Calculated properties

compound; symmetry; system; theory; remark; result; experimental value
Ag₂GaBSe₄; I4̄, no. 82; -; DD-RSH-CAM with spin-orbit coupling; -; theoretical band gap E_g 2.28 eV; -
Hf₂ZrN₂; R3̄m, no. 166; -; DFT (LDA); -; atomic volume 13.5 Å^3/atom; -
Sc₂Au₂Sn(210) surface; P4/mbm, no. 127; -; r2SCAN+rVV10; -; E_vac − E_F 4.40 eV; -
CaSb2Te4; R-3m; neutral Sb vacancy, Sb-rich; r2SCAN+rVV10; -; ΔE_f 1.49 eV; -
orthorhombic perovskite yttrium scandate; -; -; DFT-r2SCAN; -; "ρ 4.93 g/cc; energy relative to the most stable decomposition products 15 meV per atom; E_coh 7.19 eV/atom"; density = 4.931 g/cm³ (perovskite, from unit-cell volume)
Sc₃MgAg₄; P4/mmm, no. 123; -; DFT-r2SCAN; -; incompressibility 82 GPa; -
Cd7P10; Fdd2; -; HSE06 with spin-orbit coupling where it matters, at 300 K; -; HSE06 hole DOS mass 0.87 mₑ; -
Zr₂Ti₃Ge₄(111) surface; Pnma, no. 62; -; DFT-r2SCAN; -; surface formation energy 2.00 J m-2; -
Ba12MgAu7; R-3; -; DFT-r2SCAN; -; incompressibility 15 GPa; -
Al4SiC4; P63mc; -; DFT-HSE06; -; theoretical direct gap E_g^dir 2.23 eV; smallest direct gap = 3.2 eV (hexagonal wurtzite-type Al4SiC4, phase modulated spectroscopic ellipsometry)
Ti₇OsS₂₄; Cm, no. 8; -; r2SCAN+rVV10; -; atomic volume 18.7 Å^3/atom; -
Ag2CuTaTe4; P-42m; -; DFT-HSE06; -; theoretical band gap E_g 1.83 eV; -
As₂TeSe₂(010) surface; P2₁/c, no. 14; -; r2SCAN+rVV10; -; surface formation energy 0.18 J m-2; -
calcite-type indium borate; -; vanadium incorporated on the indium sublattice; r2SCAN, against HSE06's band edges; -; "E_C − E_D 2.56 eV; acceptor ionization energy ΔE_A from the valence band edge 4.27 eV; ionisation energy of the defect's deepest level with respect to the closer band edge 2.14 eV"; -
samarium iodate(100) surface; P2₁/c, no. 14; -; DFT-r2SCAN; 4f levels left out; ionization energy 7.48 eV; -
ScAlCO; P6₃mc, no. 186; -; DFT-r2SCAN; -; theoretical band gap E_g 1.51 eV; -
Mg₂IrSi; P6₃/mmc, no. 194; -; DFT (LDA); -; magnetization M 0.00 μ_B/atom; -
Hf₂NbC₂; C2/c, no. 15; -; DFT-r2SCAN; -; atomic volume 14.4 Å^3/atom; -
Ca₂CuZn₂P₃; P6₃/mmc, no. 194; neutral zinc vacancy (VZn); DFT-r2SCAN; -; total magnetic moment change ΔM upon vacancy formation 0.00 Bohr magnetons; -
Fe₃Rh₄Si(011̄5) surface; R3̄m, no. 166; -; DFT-r2SCAN; -; surface formation energy 2.13 J m-2; -
Au2SnO3; P212121; start: HSE06; GW (G0W0 from HSE06); -; theoretical band gap E_g 1.30 eV; -
zircon-type hafnium silicate(100) surface; -; -; the study of adsorption in HSE06 (starting from r2SCAN+rVV10's structures); -; hybrid-DFT (HSE06) adsorption energy for *H 1.73 eV; -
Li₅MgPb₃(011̄3) surface; P3m1, no. 156; -; DFT-r2SCAN; -; surface formation energy 0.49 J m-2; -
ScZr₂Sb(111) surface; P4₂/mmc, no. 131; -; DFT-PBEsol; -; E_vac − E_F 3.46 eV; -
Ca₃Zn₂Sn₃(010) surface; Cmcm, no. 63; -; DFT-r2SCAN; on (010), with the saddle 0.36 eV below the gas; r2SCAN activation energy for H₂O dissociation from the gas phase 0.00 eV; -
Ba₉Ca₁₇VO₂₇; P3m1, no. 156; -; r2SCAN0; -; heat of formation -2.95 eV/atom; -
potassium thiotellurite; P2₁/c, no. 14; neutral sulfur vacancy (VS), S-rich limit; DFT-r2SCAN; -; ΔE_f 0.91 eV; -
NbFeAl; Cmcm; -; DFT-r2SCAN; -; average energy of a set of vacancies 2.39 eV; -
Nb₂PdSe₆; C2/m, no. 12; -; r2SCAN+rVV10; -; incompressibility 41 GPa; -
V₂SiO₄; Fd3̄m, no. 227; -; DFT-r2SCAN; -; atomic volume 9.9 Å^3/atom; -
defect chalcopyrite manganese thiogallate; -; -; DFT-r2SCAN; -; heat of formation -0.92 eV/atom; -
cyanogen; Pbca, no. 61; -; DFT-r2SCAN; -; heat of formation 0.73 eV/atom; -